First-principles data

With DFT (PBE), we obtain for Cd3AlGaSnO8 (Cm) (+2% biaxial strain in the (010) plane) a lattice parameter a of 18.71 Å, a b of 3.304 Å, a c of 6.083 Å, a density ρ of 6.060 g/cm^3, an average nearest-neighbor distance of 2.043 Å and a shortest Al–X distance (X in the first shell) of 1.920 Å. With DFT (PBE), we obtain for anhydrous magnesium chloride (P4₂/mnm, tetragonal) a directional harmonic mean hole mass ⟨1/m_h*⟩⁻¹ of 1.593 m0. Calculations on Ba₄FeO₈Ta (Cmmm, orthorhombic) with PBE+U yield a lattice parameter a of 5.805 Å, a b of 13.40 Å and a c of 5.802 Å. Calculations on C₂MoTa (R-3m, rhombohedral) (at p = 6 GPa) with WC yield a theoretical electronic band gap of 0.0 eV. With HSEsol, we obtain for HfS₄V (C2/m, monoclinic) (antiferromagnetic order between adjacent (010) planes) a total magnetic moment per atom of 0.0 Bohr magnetons per atom. Calculations on Mg₄O₈PbSi (F-43m, cubic) (ε_biax = +1% in the (111) plane) with HSE06@PBE yield a theoretical E_g^dir of 3.317 eV. Calculations on InLuO₇Si₂ (C2, monoclinic) with DFT (PBEsol) yield an average electron effective mass of 0.44 m0. With rSCAN, we obtain for ordered ZnTe₀.₇₅S₀.₂₅ (P-43m, cubic) a theoretical electronic band gap of 1.5 eV. Calculations on O₆Pb₂SnZr (Pmm2, orthorhombic) with DFT (r2SCAN) (remark: doubtful: it includes the strain energy of another functional's geometry) yield an enthalpy of formation of -2.2 eV atom⁻¹. Calculations on GaInN₄ScY (P2/m, monoclinic) (-0.8% [100] uniaxial strain) with DFT (PBEsol) yield a distance from indium to the furthest atom in its first coordination sphere of 2.432 Å and an average transverse strain of 0.177 %. Calculations on ordered NbS₀.₅Se₁.₅ (P-6m2, hexagonal) (+1.5% equibiaxial strain in (0001), other strain components zero) with GFN1-xTB (tight binding) yield a density of states N(E) averaged over approximately E_F ± 0.4 eV of 1.057 states/eV per atom, an E_strained − E_unstrained of 3.266 meV atom⁻¹ and an avg. in-plane stress (+ = tension) of 1.551 GPa. Calculations on Hg2MgTe3 (Imm2) with PET-OMat-S (machine-learned potential) (remark: without LO-TO splitting) yield a highest-frequency Γ mode without LO–TO splitting of 234 cm-1. Calculations on CuAu-I-type GaAs₀.₅Sb₀.₅ with optB88-vdW yield a bulk modulus of 51 GPa. With DFT (PBEsol), we obtain for In3As2P (P3m1) a lattice parameter a of 4.256 Å, a c of 10.43 Å, a density ρ of 5.328 g/cm^3 and an average nearest-neighbor distance of 2.591 Å. With r²SCAN+rVV10, we obtain for PdAu2CdZn4 (R-3m) a density of states N(E) averaged over approximately E_F ± 0.2 eV of 0.250 states/eV per atom. With DFT (PBEsol), we obtain for a sheet of InScSTe2 (+1% biaxial strain in its plane) an E_strained − E_unstrained of 1.560 meV atom⁻¹ and a mean in-plane 2D stress (positive = tensile) of 1.043 N/m. With DFT (r2SCAN), we obtain for 3C-carborundum (F-43m, cubic) (at p = 4 GPa) a mean atomic volume of 10 Å^3/atom. In the lab, SiC (F-43m) at ambient pressure shows a volume of 10.35 Å³/atom (diffraction). With DFT (PBE), we obtain for CrFeTlZn (P4mm, tetragonal) (remark: not the ground state) a Fermi-surface average of v_F of 2.358 10⁵ m/s and a highest spin moment of any atom of 3.072 μB. Calculations on aluminum orthoniobate (P-4m2, tetragonal) with hybrid DFT (HSE06) yield a theoretical E_g^dir of 3.581 eV. Calculations on GeSi2N4 (Pm) (at 10 GPa) with revPBE+D3 yield an average electron effective mass of 0.54 m0. With DFT (r2SCAN), we obtain for O₆PbSrTi₂ (Fm-3m, cubic) a mean atomic volume of 12 Å^3/atom. Calculations on AlCu₂O₄Sc (P2/m, monoclinic) with DFT (PBE) yield a density ρ of 4.679 g/cm^3, an average nearest-neighbor distance of 1.897 Å, a lattice parameter a of 5.348 Å, a b of 3.065 Å, a c of 5.975 Å and a β (conventional cell) of 107.7 degrees. Calculations on hafnium(IV) silicate (P-3m1, trigonal) with DFT (PBEsol) yield a theoretical electronic band gap of 4.0 eV. When HfSiO4 (amorphous) is measured, the band gap is 6.0 eV. Calculations on Cu₃NaRu₂S₆ (C2/m, monoclinic) with DFT (PBE) yield a mean atomic volume of 20 Å^3/atom.